* LiOsF6 in R-3, rhombohedral: r2SCAN+rVV10 highest spin moment of any atom 2.280 Bohr magnetons
* GdTaO4 in P2/c, (010) surface, 16.4 Å film: DFT-HSE06 highest spin moment of any atom 6.934 Bohr magnetons
* CsAgRuBr6 in P312, trigonal: TASK highest spin moment of any atom 1.312 Bohr magnetons
* Ti2ZrMoTe8 in P2/m, sheet, 1 layer: HISS (remark: not the ground state) highest spin moment of any atom 2.363 Bohr magnetons
* Ba2LaRuO6 in R-3, rhombohedral: TASK (remark: not the ground state) highest spin moment of any atom 2.190 Bohr magnetons [measured: Ba2LaRuO6 (P-1): ordered moment = 1.96 μB (powder, for Ru, neutron diffraction)]
* ErH3O3 (0001) in P6_3/m, hexagonal, 5.2 Å thick film: DFT-r2SCAN (remark: not the ground state) highest spin moment of any atom 2.961 Bohr magnetons
* Ca2VO3 in Immm, orthorhombic: r2SCAN+D3(BJ) highest spin moment of any atom 2.335 Bohr magnetons
* OsHBrCl5 in Cm, monoclinic: HSE06+D3 highest spin moment of any atom 2.068 Bohr magnetons, enthalpy of mixing ΔH_mix from the C2/m end members OsHBr6 and OsHCl6 -10.97 meV/atom
* Ni2VPO7 in Cm, monoclinic, Pd substituting for Ni (Pd_{Ni}), site fraction 1/6: r2SCAN+rVV10 highest spin moment of any atom 1.702 Bohr magnetons
* KLiMnCl6 in P312, trigonal: r2SCAN+rVV10 highest spin moment of any atom 2.987 Bohr magnetons
* NiMoO4 (110) in Cmcm, orthorhombic, 9.4 Å thick film: optB88-vdW highest spin moment of any atom 1.635 Bohr magnetons
* ordered Cs0.5K0.5OsF6 in R-3m, rhombohedral: mBEEF highest spin moment of any atom 2.266 Bohr magnetons, enthalpy of mixing ΔH_mix from the R-3m end members CsOsF6 and KOsF6 6.253 meV/atom
* CaNi8 in I4/mmm, tetragonal: DFT-HSE06 highest spin moment of any atom 0.811 Bohr magnetons
* GdCuGe (11-20) in P6_3/mmc, hexagonal, 4.2 Å thick film: PBEsol+SOC highest spin moment of any atom 6.747 Bohr magnetons, maximum absolute site-resolved orbital moment m_orb 0.064 Bohr magnetons
* YbVO4 in I41/amd, (110) surface, 4.9 Å film: DFT-r2SCAN (remark: 4f levels left out; 4f moments left out) highest spin moment of any atom 0.000 Bohr magnetons
* ScNiAlO4 in Imma, orthorhombic: DFT (LDA) (remark: not the ground state) highest spin moment of any atom 1.490 Bohr magnetons